Computed values

PBE gives Zr₄MoC₅ in R3̄m a lattice parameter along the a axis of 3.277 Å and a lattice constant c of 40.14 Å.
r2SCAN gives Sn replacing Ga (site 1 of 3) in Cu₄InGa₃O₈ in P2/m (1 in 6) a lattice parameter along the a axis of 5.391 Å, a unit-cell parameter b of 3.095 Å, a lattice constant c of 11.54 Å, an average bond length at the dopant site (6 nearest neighbors) of 2.110 Å and a volumetric strain based on volume per atom of 3.932 %.
PBE predicts that P replacing N (site 5 of 6) in InGa₄AlN₆ in P3m1 (1 in 24) has a lattice parameter along the a axis of 3.288 Å, a lattice constant c of 16.17 Å, an average bond length at the dopant site (4 nearest neighbors) of 2.212 Å and a volumetric strain based on volume per atom of 2.845 %.
PBEsol predicts that S replacing Ge (next to 2 Ge and 2 Si) in ordered Si₀.₅Ge₀.₅ in I4̄m2 (under -0.8% of biaxial strain in the (001) plane, 1 in 15) has a lattice parameter along the a axis of 3.891 Å, a lattice constant c of 16.86 Å, an average bond length at the dopant site (4 nearest neighbors) of 2.472 Å and a volumetric strain based on volume per atom of 0.368 %.
PBE predicts that Zr₄C₃N in Pm3̄m has a lattice parameter along the a axis of 4.682 Å.
PBEsol predicts that Co replacing Au in LiAuO₂ in C2/c (12.5% Co) has a lattice parameter along the a axis of 10.84 Å, a unit-cell parameter b of 3.871 Å, a lattice constant c of 5.298 Å, an average bond length at the dopant site (4 nearest neighbors) of 1.815 Å and a volumetric strain based on volume per atom of -2.197 %.
PBE gives Si replacing As (next to 1 Al and 3 Ga) in ordered Ga₀.₇₅Al₀.₂₅As in Amm2 (25% Si) a lattice parameter along the a axis of 4.026 Å, a unit-cell parameter b of 8.204 Å, a lattice constant c of 11.51 Å, an average bond length at the dopant site (4 nearest neighbors) of 2.466 Å and a volumetric strain based on volume per atom of -0.509 %.
PBE gives In replacing Sn in ordered Sn₀.₂₅Si₀.₇₅ in P4̄m2 (1 in 8) a lattice parameter along the a axis of 4.049 Å, a lattice constant c of 5.820 Å, an average bond length at the dopant site (4 nearest neighbors) of 2.572 Å and a volumetric strain based on volume per atom of -0.064 %.
PBEsol predicts that V₃RuCo₂Si₃ in Imm2 has a lattice parameter along the a axis of 3.865 Å, a unit-cell parameter b of 11.92 Å, a lattice constant c of 5.414 Å, a mass per unit volume of 6.074 g cm⁻³, an average distance from each atom to its closest neighbor of 2.334 Å and a minimum atomic pair distance r_min of 2.311 Å.
PBEsol predicts that ZnSiPAs in Cc has a lattice parameter along the a axis of 7.743 Å, a unit-cell parameter b of 7.750 Å and a lattice constant c of 6.562 Å.
PBE gives B20 PtAl in P213 a lattice parameter along the a axis of 4.916 Å. In the lab, it shows a = 4.85 Å (cubic).
PBE predicts that CdO in F-43m has a lattice parameter along the a axis of 5.154 Å, a mass per unit volume of 6.229 g cm⁻³, an average distance from each atom to its closest neighbor of 2.232 Å and a minimum atomic pair distance r_min of 2.232 Å. Measurements on CdO (rock-salt, Fm-3m) find a density of 8.15 g/cm³.
PBE+D3(BJ) predicts that Hf₂ZrSe₅Te in Cm has a lattice parameter along the a axis of 14.00 Å, a unit-cell parameter b of 3.744 Å, a lattice constant c of 8.986 Å, a mass per unit volume of 7.123 g cm⁻³, an average distance from each atom to its closest neighbor of 2.679 Å and a β angle of the conventional unit cell of 106.1 °.
PBEsol gives L12 Fe₃Ga a lattice parameter along the a axis of 3.598 Å. As measured, it has a = 3.701 Å (diffraction).
rVV10 predicts that Si replacing Sb in hexagonal Ge₂Sb₂Te₅ in P3̄m1 (1 in 8) has a lattice parameter along the a axis of 4.306 Å, a lattice constant c of 17.41 Å, an average bond length at the dopant site (6 nearest neighbors) of 3.050 Å and a volumetric strain based on volume per atom of -1.571 %.
PBEsol predicts that MoGeSi in I4mm has a lattice parameter along the a axis of 3.245 Å and a lattice constant c of 8.010 Å.
PBE gives RhPt₂ in P3̄m1 (under +1.5% of biaxial strain in the (0001) plane ({111} on the underlying cubic axes)) a lattice parameter along the a axis of 2.819 Å and a lattice constant c of 6.694 Å.
PBE+D3(BJ) gives Bi2Sb4Se6Te3 in C2/m a lattice parameter along the a axis of 21.57 Å, a unit-cell parameter b of 4.147 Å, a lattice constant c of 10.72 Å, a mass per unit volume of 6.820 g cm⁻³, an average distance from each atom to its closest neighbor of 2.876 Å and a β angle of the conventional unit cell of 116.6 °.
PBE predicts that Co2NiSi6 in Immm has a lattice parameter along the a axis of 3.792 Å, a unit-cell parameter b of 5.382 Å, a lattice constant c of 11.39 Å, a mass per unit volume of 4.928 g cm⁻³, an average distance from each atom to its closest neighbor of 2.318 Å and a minimum atomic pair distance r_min of 2.312 Å.
PBEsol gives Ta replacing Nb in rhombohedral LiNbO₃ in R3c (1 in 8) a lattice parameter along the a axis of 5.134 Å, a lattice constant c of 13.81 Å, an average bond length at the dopant site (6 nearest neighbors) of 1.995 Å and a volumetric strain based on volume per atom of 0.013 %.
PBE+D3(BJ) predicts that As replacing S in 2H-MoS₂ (25% As) has a lattice parameter along the a axis of 3.108 Å, a lattice constant c of 12.53 Å, an average bond length at the dopant site (3 nearest neighbors) of 2.671 Å and a volumetric strain based on volume per atom of 1.199 %.
PBE predicts that Ga replacing Al (site 2 of 2) in D022 ZrAl₃ (1 in 27) has a lattice parameter along the a axis of 3.958 Å, a lattice constant c of 9.022 Å, an average bond length at the dopant site (12 nearest neighbors) of 2.938 Å and a volumetric strain based on volume per atom of -0.090 %.
PBE+D3(BJ) gives Sb replacing Se (site 6 of 6) in W₃MoS₂Se₆ in P3m1 (16.7% Sb) a lattice parameter along the a axis of 3.233 Å, a lattice constant c of 25.81 Å, an average bond length at the dopant site (3 nearest neighbors) of 2.877 Å and a volumetric strain based on volume per atom of 1.459 %.
PBE gives ScInAlGaO₆ in R3 a lattice parameter along the a axis of 5.210 Å, a lattice constant c of 13.74 Å, a mass per unit volume of 5.437 g cm⁻³, an average distance from each atom to its closest neighbor of 1.964 Å, a mean bond length at the Al site for 6-fold coordination of 1.958 Å and a mean bond length at the Ga site for 6-fold coordination of 2.050 Å.
PBEsol gives BeZnSnGeP₄ in I4̄ a lattice parameter along the a axis of 5.398 Å, a lattice constant c of 10.76 Å, a mass per unit volume of 4.128 g cm⁻³, an average distance from each atom to its closest neighbor of 2.253 Å and a minimum atomic pair distance r_min of 2.164 Å.
PBE gives ScInGaN₃ in P2₁/m a lattice parameter along the a axis of 5.570 Å, a unit-cell parameter b of 3.203 Å, a lattice constant c of 7.718 Å, a mass per unit volume of 6.549 g cm⁻³, an average distance from each atom to its closest neighbor of 2.205 Å and a β angle of the conventional unit cell of 90.04 °.
PBEsol gives PdNiSi₂ in Pmc2₁ a lattice parameter along the a axis of 3.373 Å, a unit-cell parameter b of 5.842 Å, a lattice constant c of 5.348 Å, a mass per unit volume of 6.975 g cm⁻³, an average distance from each atom to its closest neighbor of 2.325 Å and a minimum atomic pair distance r_min of 2.302 Å.
LDA predicts that rock-salt HfN has a lattice parameter along the a axis of 4.466 Å. Measurements on it find a = 4.525 Å.
PBEsol gives CaBe2Ge2 in Cmme a lattice parameter along the a axis of 5.646 Å, a unit-cell parameter b of 5.655 Å and a lattice constant c of 9.810 Å.
r2SCAN+D3(BJ) gives W₄S₃Se₃Te₂ in P3m1 a lattice parameter along the a axis of 3.301 Å and a lattice constant c of 26.24 Å.
r2SCAN predicts that CaPb₃ in Pm3̄m has a lattice parameter along the a axis of 4.924 Å, a mass per unit volume of 9.204 g cm⁻³, an average distance from each atom to its closest neighbor of 3.482 Å and a mean bond length at the Ca site for 12-fold coordination of 3.482 Å. In experiments on CaPb3 (Pm-3m), a = 4.9 Å (cP4).
LDA gives SnS₂ in I4̄2d a lattice parameter along the a axis of 5.358 Å, a lattice constant c of 10.43 Å, a mass per unit volume of 4.055 g cm⁻³, an average distance from each atom to its closest neighbor of 2.396 Å and a minimum atomic pair distance r_min of 2.396 Å. As measured, SnS2 (P-3m1) has a density of 4.5 g/cm³ (288 to 298 K).